Calculated properties

r²SCAN run on Tl5Pb (space group Cmmm) finished: magnetic moment = 0.00 μB/atom
r²SCAN run on NbSn (space group P213) finished: density = 8.69 g/cm³, energy above competing phases = 58 meV/atom, cohesive energy = 4.92 eV/atom, states at Fermi level = 0.41 per eV per atom
r2SCAN+rVV10 run on Pb2Te3 (space group C2/c), (11-3) facet finished: surface energy = 0.40 J/m2
r²SCAN run on TaIr3Al2 (space group P4/mmm) finished: volume = 14.2 Å³/atom
r2SCAN+rVV10 run on SiO2 (space group I-42d) finished: shear modulus = 31 GPa, Young's modulus = 68 GPa [measured: SiO2 (amorphous): shear modulus 30 GPa (288 K, fibre), Young's modulus 73 GPa (bulk)]
r²SCAN run on Dy3Ni3Cu (space group Cmcm) finished: shear modulus = 22 GPa, Young's modulus = 61 GPa
HSE run on LaTaON2 (space group Fmmm) finished: calculated least direct gap = 1.68 eV, density = 9.28 g/cm³, energy above competing phases = 51 meV/atom [measured: LaTaON2 (alloy, Imma): band gap 2.0 eV (optical measurement)]
r²SCAN run on Hf3NiSi3 (space group C2/m) finished: bulk modulus = 170 GPa
GGA-PBEsol run on ScNb2Al4 (space group I4/mmm), (321) surface finished: surface energy = 2.07 J/m2
r²SCAN run on Sr3Sc4O9 (space group R3), (02-27) facet finished: surface energy = 1.19 J/m2
r²SCAN run on Ti3Ga2N (space group P4132) finished: mean energy of a set of vacancies = 1.94 eV
r2SCAN+U run on Rb2SrV4O12 (space group P4/nbm) finished: bulk modulus = 44 GPa
r2SCAN+rVV10 run on Ga4TeSe3 (space group P63mc) finished: elongation of the equilibrium shape = 1, share of the equilibrium shape on its main form of face = 74 %
r2SCAN+rVV10 run on SiSe2 (space group P21/c) finished: shear modulus = 11 GPa, Young's modulus = 27 GPa
the study of adsorption in HSE06+D4 (starting from r2SCAN's structures) run on AgAlTe2 (space group I-42d), (110) facet finished: adsorption energy of H by HSE06+D4 = 0.74 eV
r²SCAN run on Pb16Ti15RuO48 (space group I4mm) (remark: the magnetic order is undecided) finished: largest atomic moment = 0.94 μB, magnetisation = 0.02 T, lead of parallel spins over the best other order = 0.0 meV per magnetic atom